DFT results

| compound | space group | system | expt. | method | remark | result |
|---|---|---|---|---|---|---|
| AgPt$_2$Ta | #123 | with the lattice vectors of HfPt$_2$Ag | - | rev-vdW-DF2 | - | density of states within about 0.2 eV of the Fermi level 0.672 states/eV per atom; mean Fermi velocity 3.948 10⁵ m/s |
| SnHgBe<sub>2</sub>Te<sub>4</sub> | P3m1, no. 156 | - | - | LDA | doubtful: it includes the strain energy of another functional's geometry | formation energy -0.11 eV per atom |
| NiCo2Ga3 | P4/mmm | - | - | r2SCAN | without LO-TO splitting | highest zone-center phonon 252 cm⁻¹ |
| InGaN2 | Pmn21 | - | In0.5Ga0.5N (alloy, wurtzite, P63mc): band gap 1.75 eV (film, 295 K, optical absorption) | rev-vdW-DF2 | - | calculated smallest direct gap 0.428 eV |
| MoTaNb$_2$ | #12 | with the lattice vectors of Nb$_2$WMo | - | r2SCAN+SOC | - | density of states within about 0.2 eV of the Fermi level 1.105 states/eV per atom; mean Fermi velocity 5.426 10⁵ m/s |
| BiSbSe$_2$Te | #11 | P = 2 GPa | - | HSE06+D3(BJ) | - | volume 26.9 Å³ per atom |
| MnCuYGe$_2$ | #119 | - | - | PET-OMat-S (machine-learned potential) | without LO-TO splitting | highest zone-center phonon 254 cm⁻¹ |
| Ba$_5$P$_4$ | #64 | - | - | r2SCAN | - | lowest optical phonon at the zone centre (negative if imaginary) 27.05 cm⁻¹; mean electronic relative permittivity 8.181; long-wavelength refractive index (mean over directions) 2.860 |